NaCl-type BrK | optB88-vdW (remark: without LO-TO splitting) | highest Γ-point phonon frequency: 122 cm⁻¹ [measured: BrK (Fm-3m): highest zone-centre phonon 115 cm⁻¹ (film, far-infrared transmission)]
ferroelectric NNaO₂ | PBEsol, harmonic, on the crystal relaxed again in that | highest Γ-point phonon frequency including LO-TO splitting: 1365 cm⁻¹
orthorhombic ClOV (space group #59) | DFT-HSE06 | calculated direct gap Eg^dir: 3.12 eV [measured: band gap 2.0 eV (orthorhombic layered oxyhalide (FeOCl type), optical absorption)]
tetragonal As₂CuO₄ (space group #135) | HSEsol | Cu spin magnetic moment ms: 0.75 μB
cubic CrSi (space group #198) | LAK | cell length a: 4.670 angstrom [measured: a = 4.629 Å (cubic B20, X-ray diffraction)]
chalcopyrite AgGaTe₂ | DFT-PBEsol | cell volume per atom: 29.8 Å³ per atom [measured: volume 29.51 Å³/atom (diffraction)]
tetragonal AgTi₂ (space group #139) | DFT-r2SCAN | cell volume per atom: 17.2 Å³ per atom
CeRu2Si2 (space group I4/mmm) | vdW-DF-cx | magnetic moment per atom: 0.00 μB/atom
triclinic InP₂Se₆Tl (space group #2), geometry: r2SCAN-rVV10 | LC-ωPBE | calculated band gap Eg: 6.57 eV
monoclinic O₂Zr | PBEsol, Reuss's bound, as under hydrostatic pressure | bulk modulus K: 169 GPa [measured: bulk modulus 159 GPa (powder, 298 K, synchrotron X-ray diffraction under hydrostatic pressure)]
orthorhombic C₃Fe₇ (space group #62) | DFT-HSE06 (remark: it relaxed far from the starting structure) | cell length a: 4.782 angstrom | b: 6.675 angstrom | c: 12.521 angstrom [measured: a = 4.537, b = 6.892, c = 11.913 Å (diffraction, on the paper's own axes)]
geikielite (MgTiO3) (space group R-3) | DFT-r2SCAN | cell length a: 5.054 angstrom | c: 13.879 angstrom [measured: a = 5.054, c = 13.898 Å (ilmenite, ceramic, hexagonal setting, X-ray diffraction)]
tetragonal CdI₆Tl₄ (space group #128) | DFT-HSE06 | cell length a: 9.437 angstrom | c: 9.913 angstrom [measured: a = 9.231, c = 9.595 Å (293 K, diffraction)]
cubic Laves phase Co₂Sc | PBE+D3 | formation enthalpy: -0.39 eV per atom [measured: formation enthalpy -97.5 kJ/mol (give or take 0.022, by direct synthesis calorimetry)]
3R-InSe | revTPSS (remark: it relaxed far from the starting structure) | formation enthalpy: -0.49 eV per atom [measured: formation enthalpy -118 kJ/mol, or -0.611 eV per atom (at 298 K)]
Heusler Ni2NbGa (space group Fm-3m) | RPBE | cell length a: 6.034 angstrom [measured: a = 5.956 Å (experimental value quoted from Waki et al.)]